Within PBE+D3, calcite-type NaNO₃ (-1.2% biaxial strain in the (0001) plane) is found to have a V/N of 13 Å^3/atom. In experiments on unstrained NaNO3 (R-3c), the volume is 12.69 Å³/atom (diffraction).
Within DFT (PBE), antiferrodistortive SrTiO₃ (-3% biaxial strain in the (001) plane) is found to have a lowest zone-center optical phonon frequency (negative if imaginary) of -202.1 cm⁻¹.
In4As3N (P-43m) was studied in optB86b-vdW, where its V/N equals 25 Å^3/atom.
K₃TaNb₂O₉ (Cm, no. 8) (-1% biaxial strain in the (100) plane) was studied in DFT (PBEsol), where its cell length a equals 5.710 Å, its b lattice parameter equals 5.601 Å, its unit-cell parameter c equals 11.84 Å, its density ρ equals 5.510 g/cm3, its average nearest-neighbor distance ⟨dNN⟩ equals 2.096 Å and its shortest O–neighbor distance in the first coordination shell equals 1.890 Å.